Computed values

* CeZn5 (P6/mmm), +2.4% biaxial strain in the (11-20) plane, other dimensions held: DFT (PBEsol) (remark: doubtful) mean density of states in a window of roughly ±0.2 eV centred on E_F 1.337 states/eV per atom, spin polarisation in the vicinity of the Fermi level 60.67 %
* rocksalt ScAs: DFT (PBEsol) volume per atom 20 Å^3/atom; vs experiment: volume 20.39 Å³/atom (diffraction)
* orthorhombic Au2Cu2In3Sn (Pmm2, #25): optB88-vdW computed energy gap 0.0 eV
* hexagonal Ga2TeSe (P-6m2, #187), -2.4% (0001) biaxial strain: PBE+D3(BJ) a 3.843 angstrom, unit-cell parameter c 16.48 angstrom, density 5.453 g/cm^3, average nearest-neighbor distance ⟨d_NN⟩ 2.496 angstrom, minimum first-shell coordination distance d_min of Te 2.616 angstrom, longest Te bond length in the first coordination shell 2.616 angstrom
* tetragonal In4AlSb5 (I-4, #82): PW91 volume per atom 35 Å^3/atom
* Pd2TeSeS2, two-dimensional crystal, strained -1% along both in-plane axes: DFT (PBEsol) (remark: doubtful: it includes the strain energy of another functional's geometry) strain energy per atom -2.704 meV/atom
* rhombohedral RbBe2BO3F2 (R32, #155), uniaxially strained by -3% along [0001]: HSE06@PBE computed energy gap 8.1 eV; vs experiment: unstrained RbBe2BO3F2 (R32): optical gap 8.18 eV (UV absorption edge)
* tetragonal Li2FCl (P4/mmm, #123): hybrid DFT (HSE06) computed minimum direct energy gap 8.070 eV